Simulation summary

With HSE06, we obtain for the (100) surface of BaFe2Se4 in I4/m (3.8 Å film) a maximum local spin moment of 3.016 μ_B.
With r2SCAN, we obtain for V_In (q = 0) (site 2 of 4) in In2AlN3 in P3m1, No. 156 (simulation box of 36 atoms) (remark: doubtful) a maximum local spin moment of 0.610 μ_B.
With rMS-RPBEl, we obtain for BaRuSbO6 in P312, No. 149 a maximum local spin moment of 1.982 μ_B.
Calculations on the (100) surface of EuCrO4 in I41/amd (10.9 Å film) with r2SCAN yield a maximum local spin moment of 6.463 μ_B.
With vdW-DF2, we obtain for Cs2CaMnF6 in Fm-3m a maximum local spin moment of 4.552 μ_B.
With AK13, we obtain for CuAuF5 in C2/c, No. 15 a maximum local spin moment of 0.739 μ_B.
With r2SCAN, we obtain for a (11-20)-oriented La2ZnVO6 surface in R-3, No. 148 (8.4 Å thick) (remark: doubtful: the result may have an error that comes from the set-up or the analysis) a maximum local spin moment of 0.825 μ_B.
Calculations on LiLa2FeO6 in R-3, No. 148 with PBEsol+U (remark: not the ground state) yield a maximum local spin moment of 2.843 μ_B.
With r2SCAN, we obtain for BiCo2F9 in P321 (remark: not the ground state) a maximum local spin moment of 3.198 μ_B.
Calculations on orthorhombic CuGeO3 with r²SCAN+D3(BJ) (remark: not the ground state) yield a maximum local spin moment of 0.713 μ_B.
Calculations on Rb2OsF6 in Fm-3m, No. 225 with HSE06 yield a maximum local spin moment of 1.681 μ_B.
Calculations on FeCl4 in Cmmm, No. 65 with r²SCAN+rVV10 yield a maximum local spin moment of 3.372 μ_B.
Calculations on Cu2Te2O5Cl2 in P-4, No. 81 with r2SCAN (remark: not the ground state) yield a maximum local spin moment of 0.659 μ_B. In experiments on Cu2Te2O5Cl2 (P-4), the ordered moment is 0.88 μB (single crystal, for Cu, 2 K, single-crystal neutron diffraction with polarimetry).
Calculations on a sheet of Co2Te2ClBr in Pmm2 (2 layers) with HISS yield a maximum local spin moment of 0.993 μ_B.
Calculations on the (001) surface of TlFeBr3 in Pnma (7.5 Å film) with optPBE-vdW yield a maximum local spin moment of 3.448 μ_B.
Calculations on GdAlO3 perovskite in Pnma, No. 62 with r2SCAN yield a maximum local spin moment of 6.754 μ_B. Experiment gives it an ordered moment of 6.1 μB (for Gd, below 0.83 of the Néel temperature, neutron diffraction).
Calculations on the (11-20) surface of CrAlF6 in R-3 (12.4 Å film) with LDA yield a maximum local spin moment of 2.935 μ_B.
Calculations on KFeAgF6 in C2 with r2SCAN yield a maximum local spin moment of 4.068 μ_B.
With r2SCAN, we obtain for Mo_As in NaMgAsO4 in I-4, No. 82 (1/5 substitution) (remark: doubtful: the result may have an error that comes from the set-up or the analysis) a maximum local spin moment of 0.539 μ_B.
Calculations on RuAgBi2O6 in R3, No. 146 with r²SCAN+D3(BJ) yield a maximum local spin moment of 1.643 μ_B.
Calculations on BaCaMnTe3 in Cmcm, No. 63 with AK13 (remark: not the ground state) yield a maximum local spin moment of 4.435 μ_B.
With PBEsol, we obtain for the (110) surface of MnFe3CoNi in P4mm (5.2 Å film) (remark: doubtful) a maximum local spin moment of 3.293 μ_B.
With PBEsol+SOC, we obtain for a sheet of Li2IrCl6 in R-3 (1 layer) a maximum local spin moment of 0.200 μ_B and a maximum absolute m_orb over all atomic sites of 0.344 μ_B.
With Hartree-Fock, we obtain for CaV2O5 in Cmcm a maximum local spin moment of 0.861 μ_B.
Calculations on MnN4H8Cl2 in C2/m, No. 12 with r2SCAN yield a maximum local spin moment of 4.444 μ_B.
Calculations on La2FeAlO6 in I4/m, No. 87 with PBEsol (remark: not the ground state) yield a maximum local spin moment of 3.872 μ_B.
Calculations on Cs2NaMnH6 in P-3m1 with PBEsol yield a maximum local spin moment of 1.691 μ_B.
With LDA+U, we obtain for Pt substituting for Ni in a sheet of Sn2NiF6 (1 in 4) a maximum local spin moment of 1.733 μ_B.
Calculations on the (10-10) surface of RuCoCu in P-3m1 (6.7 Å film) with HSE12 yield a maximum local spin moment of 2.345 μ_B.
Calculations on the (11-20) surface of KIrF6 in R-3m (3.8 Å film) with r²SCAN+rVV10 yield a maximum local spin moment of 1.062 μ_B.
Calculations on a (010)-oriented Rb4IrO4 surface in C2/m, No. 12 (6.5 Å thick) with LDA yield a maximum local spin moment of 1.498 μ_B.
With DD-RSH-CAM, we obtain for a neutral Si vacancy (site 1 of 9) in Ge7Si9 in Cm (48-atom cell) a maximum local spin moment of 0.162 μ_B.